According to DD-RSH-CAM, HgMgS₂ (space group P3m1, #156) has a calculated band gap of 2.04 eV. At the CHGNet 0.3.0+D3(BJ) (machine-learned potential) level, 3R-MoS₂ (space group R3m, #160) shows an atomic volume of 17.4 A^3/atom. Experiment gives MoS2 (R3m) a volume of 17.61 Å³/atom (diffraction). According to PET-OMat-S (machine-learned potential), normal spinel SnMg₂O₄ has a lattice thermal conductivity (κ_xx + κ_yy + κ_zz)/3 at 300 K of 22.41 W m-1 K-1 and a mean κ_lat of the monoisotopic crystal at T = 300 K of 23.36 W m-1 K-1. At the GGA-PBEsol level, Ir₂Co (space group P3̄m1, #164) shows an atomic volume of 13.0 A^3/atom. According to HSE, Ag₂SO₂ (space group Fdd2, #43) (remark: doubtful: it includes the strain energy of another functional's geometry) has a ΔH_f of 0.40 eV atom⁻¹. At the GGA-PBEsol level, NiTi (space group Pnma, #62) (with the lattice vectors of TiIr) (remark: doubtful) shows a resistivity ρ at 300 K of 151.1 μΩ-cm. In experiments on unstrained NiTi (phase not stated), the resistivity is 100 μΩ cm. At the LDA level, Cu₃Ti (space group Fm3̄m, #225) shows a ΔH_f of -0.08 eV atom⁻¹. According to vdW-DF2, Au₂Ag₂Nb (space group Cm, #8) has an atomic volume of 19.7 A^3/atom. At the GGA-PBEsol level, GaInAg₂Br₄I₄ (space group P1, #1) shows a bulk modulus of 6 GPa. At the r²SCAN level, VBaN₃ (space group Cmcm, #63) (under 8 GPa pressure) shows an atomic volume of 14.5 A^3/atom. At the GGA-PBEsol level, Pt₅Ru (space group Cmmm, #65) (with the lattice vectors of RuIr₅) shows a lowest zone-centre optic mode frequency (negative when imaginary) of 121.8 cm^-1. At the GGA-PBEsol level, RhZr₂Mg (space group P4mm, #99) shows a θ_D^el of 349.4 K.